Calculated properties

PBEsol predicts that YNaO2 (space group P63/mmc) (same cell size and shape as YAgO2) (remark: without LO-TO splitting) has a highest zone-center phonon of 671 cm-1.
PET-OMat-S (machine-learned potential) gives NiPtCuAl5 (space group P4mm) (remark: without LO-TO splitting) a highest zone-center phonon of 331 cm-1.
MACE-MPA-0 (machine-learned potential) gives NaLiSn4Cl10 (space group I422) (remark: without LO-TO splitting) a highest zone-center phonon of 256 cm-1.
r2SCAN gives HfSiO4 (space group F-43m) (+2.4% uniaxial strain along [110]) (remark: without LO-TO splitting) a highest zone-center phonon of 1078 cm-1. Measurements on unstrained HfSiO4 (I41/amd) find a highest zone-centre phonon of 1022 cm⁻¹ (powder, Raman spectroscopy).
PBEsol gives PbCdSeTe (space group P-4m2) (remark: without LO-TO splitting) a highest zone-center phonon of 159 cm-1.
PET-OMat-S (machine-learned potential) gives Co3Ni7 (space group Amm2) (remark: without LO-TO splitting) a highest zone-center phonon of 277 cm-1.
PBEsol predicts that GeZr3O8 (space group P-4m2) (remark: without LO-TO splitting) has a highest zone-center phonon of 689 cm-1.
PBEsol gives LaPd2Al2 (space group P4/nmm) (remark: without LO-TO splitting) a highest zone-center phonon of 307 cm-1.